Calculated properties

Compound; Space group; Method; Elastic tensor component C44 [GPa]; Voigt-Reuss-Hill Poisson ratio ν_VRH; Aggregate compressional wave velocity VP [km s⁻¹]; Transverse acoustic velocity vT in polycrystalline form [km s⁻¹]; Debye temperature from elastic constants [K]; measured
trigonal Te; P3_121; PET-OMat-S (machine-learned potential); 22.76; 0.295; 2.570; 1.385; 140.5; C44 31.4 GPa (trigonal, adiabatic), Poisson's ratio 0.33 (hexagonal), longitudinal speed of sound 2610 m/s, transverse speed of sound 1.41 km/s (polycrystal, 98% dense, ultrasonic pulse-echo), Debye temperature 153 K (trigonal)